Calculated properties

When the lead zinc telluride PbZnTe₂ (P-4m2) is calculated with DFT-PBEsol, the volume is 36 Å³/atom.

We ran MACE-MPA-0 (machine-learned potential) on the cesium gold copper telluride CsAuCuTe₂ (Cmme) and found that its volume is 35 Å³/atom.

We ran DFT-PBEsol on SrMoF6 (I4/m) (-2% uniaxial strain along [110]) and found that its volume is 20 Å³/atom.

We ran DFT-PBEsol on C₂GeSi₃ (I-4m2) and found that its volume is 13 Å³/atom.

We ran r2SCAN+SOC on the lanthanum zirconium copper antimonide LaZrCu₂Sb₂ (P-3m1) and found that its volume is 22 Å³/atom.

We ran SCAN+rVV10 on GeSi₄Sn₃ (Pmm2) and found that its volume is 25 Å³/atom.

When Ti₂ZnNi₃Al₂ intermetallic (P-4m2) is calculated with WC, the volume is 13 Å³/atom.

We ran DFT-HSE06 on α-tin monosulfide (Pnma) (-3% biaxial strain in the (001) plane) and found that its volume is 25 Å³/atom. When unstrained SnS (Pnma) is measured, the volume is 24.54 Å³/atom (diffraction).